Simulation summary

vdW-DF-C09 gives Hg₂MnGe₂ (Fmmm) (remark: not the ground state) a calculated band gap of 0.0 eV.
As measured, LiInO2 (tetragonal, I41/amd) at ambient pressure has a band gap of 4.0 eV (powder, UV-vis diffuse reflectance). vdW-DF2 predicts that lithium indate (P4/mmm) (at 20 GPa) has a calculated band gap of 0.0 eV.
PW91 gives a sheet of PtVS₂Se₂ (using the VSnS₂Se₂ cell parameters) a calculated band gap of 0.0 eV.
WC predicts that Zr₂BaSrO₆ (Pmm2) has a calculated band gap of 3.1 eV.
RPBE gives Co₃Ru₃Nb₂ (P4̄m2) (uniaxial ε_[100] = +1%, ε⊥ = 0) a calculated band gap of 0.0 eV.
HSE06 predicts that AlIn₅N₆ (P4̄m2) has a calculated band gap of 1.0 eV.
r²SCAN predicts that NiMnV₂ (P4/mmm) has a calculated band gap of 0.0 eV.
HSE06@PBE gives Ga₅InN₆ (Cm) (ε_biax = -0.5% in the (001) plane) a calculated band gap of 2.5 eV.